Computed values

TaTi<sub>2</sub>C (P6<sub>3</sub>/mmc, #194) | HSE06 hybrid DFT | ΔE<sub>f</sub>: -0.51 eV per atom
Na<sub>2</sub>TlTaSe<sub>4</sub> (I-42m, #121) | r2SCAN meta-GGA | mass density: 5.544 g/cm^3 | nearest-neighbor distance averaged over all atoms: 2.679 Å | a-axis lattice constant: 7.408 Å | length of lattice vector c: 8.157 Å | average nearest-neighbor distance at the 4-coordinate Na site: 3.036 Å
CaGe<sub>3</sub>S<sub>4</sub> (Pm, #6) | BEEF-vdW | ΔE<sub>f</sub>: -0.78 eV per atom
AgV<sub>4</sub>GaC<sub>2</sub> (P-6m2, #187) | r2SCAN meta-GGA | volume per atom: 12.1 Å^3/atom
SnO<sub>2</sub> (tin dioxide) (Cc, #9) | DFT (PBEsol) (remark: without LO-TO splitting) | highest optical phonon frequency at Γ: 842 cm⁻¹; vs measured: SnO2 (rutile (cassiterite), P42/mnm): highest zone-centre phonon = 773 cm⁻¹ (Raman)
double perovskite Ba2ScNbO6 (Fm-3m) | HSE06 hybrid DFT | volume per atom: 13.9 Å^3/atom
Sr2SeH2 (P-3m1) | HSE06 hybrid DFT | theoretical smallest direct gap: 3.667 eV
BaCuP (P-6m2, #187) | DFT-LDA | B<sub>0</sub>: 72 GPa
Na3LiTe2 (P-4m2) | DFT (PBEsol) | electron band mass: 0.22 m₀
Ti<sub>2</sub>WPt (Fm-3m, #225) | PET-OMat-S (machine-learned potential) (remark: without LO-TO splitting) | highest optical phonon frequency at Γ: 265 cm⁻¹
ordered Sc<sub>0.75</sub>Ga<sub>0.25</sub>N (C2/m, #12) | TM | volume per atom: 11.0 Å^3/atom
Ni<sub>2</sub>PdS<sub>4</sub> (Cmmm, #65), at 12 GPa | r2SCAN meta-GGA | lowest zone-centre optic mode frequency (negative when imaginary): 97.28 cm⁻¹
Cs<sub>2</sub>Na<sub>3</sub>LiBiAs (Pm, #6) | PET-OMat-S (machine-learned potential) | volume per atom: 36.9 Å^3/atom
Ba<sub>2</sub>BeN<sub>2</sub> (I4/mmm, #139), -1.5% uniaxial strain along [100] | r2SCAN meta-GGA | length of lattice vector c: 12.19 Å | mass density: 5.105 g/cm^3 | nearest-neighbor distance averaged over all atoms: 2.013 Å | minimum first-shell distance around N: 1.542 Å | maximum first-shell bond length around nitrogen: 1.542 Å | mean transverse normal strain: 0.334 %
ZnSc<sub>2</sub>ZrN<sub>4</sub> (I-4, #82) | SevenNet-0+D3(BJ) (machine-learned potential) | lowest zone-centre optic mode frequency (negative when imaginary): 155.2 cm⁻¹
Ta<sub>6</sub>Nb (R-3, #148) | HSE06 hybrid DFT | volume per atom: 18.1 Å^3/atom
NaIBr<sub>2</sub> (R-3m, #166) | r2SCAN meta-GGA | electron band mass: 0.44 m₀
CaPbHf<sub>2</sub>O<sub>6</sub> (Imm2, #44), +3% biaxial strain in the (100) plane, other dimensions held | MVS | theoretical smallest direct gap: 3.966 eV
AgAuInAlS<sub>2</sub>Se<sub>2</sub> (C2, #5) | LAK | electron band mass: 0.22 m₀
VGeSb (I4mm, #107) | PET-OMAD-S (machine-learned potential) | volume per atom: 16.8 Å^3/atom
Cu<sub>2</sub>CdSnTeS<sub>3</sub> (Cm, #8) | WC (remark: doubtful: it includes the strain energy of another functional's geometry) | mixing enthalpy with respect to I-42m Cu<sub>2</sub>CdSnTe<sub>4</sub> and I-42m Cu<sub>2</sub>CdSnS<sub>4</sub>: 24.10 meV per atom
Mg4ZnCdSe6 (C2/m) | DFT-LDA | theoretical bandgap: 0.69 eV
SiGe (P-6m2), +0.5% biaxial strain in the (0001) plane | LDA (VWN) | theoretical bandgap: 0.26 eV; vs measured: Si0.5Ge0.5 (alloy, amorphous): optical gap = 1.45 eV (film, hydrogenated a-Si,Ge:H, about 50 at.% Ge, glow discharge, Tauc plot)
ordered Hf<sub>0.25</sub>Zr<sub>0.5</sub>Ti<sub>0.25</sub>O<sub>2</sub> (Cmmm, #65) | HSE06+BSE | E<sub>b</sub> (lowest direct exciton): 0.708 eV | refractive index at 589 nm including excitonic effects: 2.279